Crystal; Space group; Case; Theory; Remark; Highest Γ-point phonon frequency [cm^-1]; experimental value
hunchunite (Au2Pb); -; -1.6% biaxial strain in the (001) plane; DFT (PBEsol); "doubtful: the k-mesh, or the interpolation on it, may be too coarse; without LO-TO splitting"; 193; -
Sc2GaAlO6; Cm; -; MACE-MPA-0 (machine-learned potential); without LO-TO splitting; 718; -
4H-CdBr2; -; -; PBE+D3(BJ); without LO-TO splitting; 177; -
CdHgZn2S4; P3m1; -; MACE-MPA-0 (machine-learned potential); without LO-TO splitting; 311; -
LiGa3; Pm-3m; on the lattice of LiAl3; DFT (LDA); without LO-TO splitting; 324; -
2H-Ge; -; +1.5% biaxial strain in the (0001) plane; GFN1-xTB (tight binding); without LO-TO splitting; 223; unstrained Ge (4-layer polytype, P63/mmc): highest zone-centre phonon 299 cm⁻¹ (powder, Raman)
B2NP; P-6m2; -; rev-vdW-DF2; without LO-TO splitting; 1333; -
SrPbZr2O6; Pmm2; -; SevenNet-l3i5 (machine-learned potential); without LO-TO splitting; 705; -
Ag3IBr2; P-3m1; -; DFT (PBE); without LO-TO splitting; 115; -
ErNbS4; I-4m2; -; MACE-MPA-0 (machine-learned potential); without LO-TO splitting; 311; -
orthorhombic Ca2Si; -; +5.4% shear strain between [100] and [010]; DFT (r2SCAN); without LO-TO splitting; 272; -
Mg4SnSiO8; F-43m; -; rigid-ion Morse (force field); without LO-TO splitting; 894; -
HgBiAlTe4; I-4; -; PET-OMAD-S (machine-learned potential); without LO-TO splitting; 303; -
Al2PSb; P3m1; on the lattice of Al2AsSb; DFT (LDA); without LO-TO splitting; 391; -
La2Si2O7; P21/m; +0.5% biaxial strain in the (001) plane; DFT (PBEsol); without LO-TO splitting; 997; -
Cs2GeF6; Fm-3m; -; PET-MAD-S 1.6+D3(BJ) (machine-learned potential); without LO-TO splitting; 586; highest zone-centre phonon 614 cm⁻¹ (powder, Raman)